Calculated properties

PbAlIO6 in P312; r2SCAN; ∂Eg/∂p -21.9 meV/GPa; theoretical bandgap volume deformation potential αV 2.30 eV; theoretical direct band gap deformation potential ∂Eg,dir/∂ln V 2.09 eV; bulk modulus B 105 GPa
BaCoTeO5 in C2/c; r2SCAN+U; ∂Eg/∂p 37.9 meV/GPa; theoretical bandgap volume deformation potential αV -2.74 eV; fractional change in magnetic moment per fractional change in volume 0.03; bulk modulus B 72.3 GPa
β-AgAlO2; r2SCAN; ∂Eg/∂p 8.4 meV/GPa; theoretical bandgap volume deformation potential αV -1.00 eV; theoretical direct band gap deformation potential ∂Eg,dir/∂ln V -1.19 eV; bulk modulus B 119 GPa
Sr2CuWO6 in C2/m; r2SCAN; ∂Eg/∂p -37.6 meV/GPa; theoretical bandgap volume deformation potential αV 4.74 eV; theoretical direct band gap deformation potential ∂Eg,dir/∂ln V 4.31 eV; fractional change in magnetic moment per fractional change in volume 0.14; bulk modulus B 126 GPa
C18H18N4NiO6 in P-1; r2SCAN+rVV10; ∂Eg/∂p -166 meV/GPa; theoretical bandgap volume deformation potential αV 3.34 eV; theoretical direct band gap deformation potential ∂Eg,dir/∂ln V 2.97 eV; bulk modulus B 20.2 GPa
CaLa2BiO6 in R3; r2SCAN; ∂Eg/∂p 0.4 meV/GPa; theoretical bandgap volume deformation potential αV -0.03 eV; theoretical direct band gap deformation potential ∂Eg,dir/∂ln V -0.37 eV; fractional change in magnetic moment per fractional change in volume 0.21; bulk modulus B 86.9 GPa
Ba2V3F10 in C2/m; r2SCAN+U; ∂Eg/∂p 56.6 meV/GPa; theoretical bandgap volume deformation potential αV -4.01 eV; theoretical direct band gap deformation potential ∂Eg,dir/∂ln V -4.02 eV; fractional change in magnetic moment per fractional change in volume 0.08; bulk modulus B 70.7 GPa
Rb6Si10O23 in Amm2; r2SCAN; ∂Eg/∂p 104 meV/GPa; theoretical bandgap volume deformation potential αV -4.14 eV; theoretical direct band gap deformation potential ∂Eg,dir/∂ln V -4.32 eV; bulk modulus B 40.0 GPa
Sr3HoRhO6 in R-3c; r2SCAN (remark: 4f levels left out); ∂Eg/∂p 14.9 meV/GPa; theoretical bandgap volume deformation potential αV -1.77 eV; theoretical direct band gap deformation potential ∂Eg,dir/∂ln V -2.05 eV; bulk modulus B 118 GPa
CsLaFeZr6Cl18 in P-31c; r2SCAN+rVV10; ∂Eg/∂p -8.4 meV/GPa; theoretical bandgap volume deformation potential αV 0.18 eV; theoretical direct band gap deformation potential ∂Eg,dir/∂ln V 0.16 eV; bulk modulus B 21.4 GPa
Sr2BiAlO6 in I4/m; r2SCAN; ∂Eg/∂p 53.4 meV/GPa; theoretical bandgap volume deformation potential αV -8.21 eV; theoretical direct band gap deformation potential ∂Eg,dir/∂ln V -8.25 eV; bulk modulus B 154 GPa
MgSc2Se4 in I-42d; r2SCAN; ∂Eg/∂p -13.3 meV/GPa; theoretical bandgap volume deformation potential αV 0.71 eV; bulk modulus B 53.8 GPa
AsSF in P21/m; r2SCAN+rVV10; ∂Eg/∂p -195 meV/GPa; theoretical bandgap volume deformation potential αV 2.71 eV; theoretical direct band gap deformation potential ∂Eg,dir/∂ln V 2.06 eV; bulk modulus B 13.9 GPa
KGeTaS5 in P-1; r2SCAN; ∂Eg/∂p -108 meV/GPa; theoretical bandgap volume deformation potential αV 1.67 eV; theoretical direct band gap deformation potential ∂Eg,dir/∂ln V 1.73 eV; bulk modulus B 15.4 GPa
V2O5 in Cmcm; r2SCAN+rVV10; ∂Eg/∂p -12.4 meV/GPa; theoretical bandgap volume deformation potential αV 0.30 eV; theoretical direct band gap deformation potential ∂Eg,dir/∂ln V -0.70 eV; bulk modulus B 24.0 GPa [expt.: V2O5 (Pmmn): bulk modulus = 50 GPa]
Cs7Au5O2 in Immm; r2SCAN; ∂Eg/∂p 42.0 meV/GPa; theoretical bandgap volume deformation potential αV -0.67 eV; theoretical direct band gap deformation potential ∂Eg,dir/∂ln V -0.72 eV; bulk modulus B 16.0 GPa
Sr2Cr2O7 in C2/m; r2SCAN+U; ∂Eg/∂p 4.1 meV/GPa; theoretical bandgap volume deformation potential αV -0.26 eV; theoretical direct band gap deformation potential ∂Eg,dir/∂ln V -0.31 eV; fractional change in magnetic moment per fractional change in volume 0.32; bulk modulus B 63.1 GPa
Cr(NH3)2HP2O7·3H2O in P-1; r2SCAN+U+rVV10; ∂Eg/∂p 77.1 meV/GPa; theoretical bandgap volume deformation potential αV -1.86 eV; theoretical direct band gap deformation potential ∂Eg,dir/∂ln V -1.84 eV; fractional change in magnetic moment per fractional change in volume 0.00; bulk modulus B 24.1 GPa
NaCu2O2 in Pnma; r2SCAN; ∂Eg/∂p 18.4 meV/GPa; theoretical bandgap volume deformation potential αV -1.24 eV; theoretical direct band gap deformation potential ∂Eg,dir/∂ln V -1.24 eV; fractional change in magnetic moment per fractional change in volume 0.00; bulk modulus B 67.5 GPa
InGaMoO6 in P42nm; r2SCAN; ∂Eg/∂p 4.1 meV/GPa; theoretical bandgap volume deformation potential αV -0.83 eV; theoretical direct band gap deformation potential ∂Eg,dir/∂ln V -0.83 eV; bulk modulus B 201 GPa
Ba2Cu2Te2S in C2/m; r2SCAN+rVV10; ∂Eg/∂p -21.9 meV/GPa; theoretical bandgap volume deformation potential αV 1.02 eV; theoretical direct band gap deformation potential ∂Eg,dir/∂ln V 0.68 eV; bulk modulus B 46.3 GPa
Bi2ZnCrO6 in P1; r2SCAN+U; ∂Eg/∂p -43.3 meV/GPa; theoretical bandgap volume deformation potential αV 2.67 eV; fractional change in magnetic moment per fractional change in volume 0.08; bulk modulus B 61.5 GPa
2H-MoTe2 in P63/mmc; r2SCAN+rVV10; ∂Eg/∂p -93.4 meV/GPa; theoretical bandgap volume deformation potential αV 3.13 eV; theoretical direct band gap deformation potential ∂Eg,dir/∂ln V -0.67 eV; bulk modulus B 33.5 GPa [expt.: bulk modulus = 39.41 GPa (powder, synchrotron X-ray diffraction in a diamond anvil cell)]
Li2EuGeSe4 in I-42m; r2SCAN; ∂Eg/∂p -30.6 meV/GPa; theoretical bandgap volume deformation potential αV 1.14 eV; theoretical direct band gap deformation potential ∂Eg,dir/∂ln V 1.06 eV; fractional change in magnetic moment per fractional change in volume 0.02; bulk modulus B 37.2 GPa
Ta3SeI7 in P63mc; r2SCAN+rVV10; ∂Eg/∂p -2.7 meV/GPa; theoretical bandgap volume deformation potential αV 0.07 eV; theoretical direct band gap deformation potential ∂Eg,dir/∂ln V -0.03 eV; bulk modulus B 27.3 GPa
LaCu2O4 in I41/a; r2SCAN; ∂Eg/∂p -5.7 meV/GPa; theoretical bandgap volume deformation potential αV 0.88 eV; theoretical direct band gap deformation potential ∂Eg,dir/∂ln V 0.90 eV; fractional change in magnetic moment per fractional change in volume 0.12; bulk modulus B 152 GPa
Ca2SnS4 in Pbam; r2SCAN; ∂Eg/∂p -18.6 meV/GPa; theoretical bandgap volume deformation potential αV 1.13 eV; theoretical direct band gap deformation potential ∂Eg,dir/∂ln V 0.96 eV; bulk modulus B 60.6 GPa
ZnGaF6 in R-3; r2SCAN; ∂Eg/∂p -9.4 meV/GPa; theoretical bandgap volume deformation potential αV 0.32 eV; theoretical direct band gap deformation potential ∂Eg,dir/∂ln V 0.83 eV; fractional change in magnetic moment per fractional change in volume 0.02; bulk modulus B 33.6 GPa
Sr4Mn3O10 in Cmce; r2SCAN+U; ∂Eg/∂p 7.0 meV/GPa; theoretical bandgap volume deformation potential αV -0.80 eV; theoretical direct band gap deformation potential ∂Eg,dir/∂ln V -0.85 eV; fractional change in magnetic moment per fractional change in volume 0.31; bulk modulus B 115 GPa
SnTe2 in I-42d; r2SCAN+rVV10; ∂Eg/∂p -286 meV/GPa; theoretical bandgap volume deformation potential αV 4.84 eV; theoretical direct band gap deformation potential ∂Eg,dir/∂ln V 6.13 eV; bulk modulus B 16.9 GPa
Al2Ge2O7 in C2/m; r2SCAN; ∂Eg/∂p 43.8 meV/GPa; theoretical bandgap volume deformation potential αV -8.08 eV; theoretical direct band gap deformation potential ∂Eg,dir/∂ln V -8.06 eV; bulk modulus B 185 GPa
Sr4RhTaO8 in Cmmm; r2SCAN; ∂Eg/∂p 27.4 meV/GPa; theoretical bandgap volume deformation potential αV -3.89 eV; theoretical direct band gap deformation potential ∂Eg,dir/∂ln V -5.31 eV; bulk modulus B 142 GPa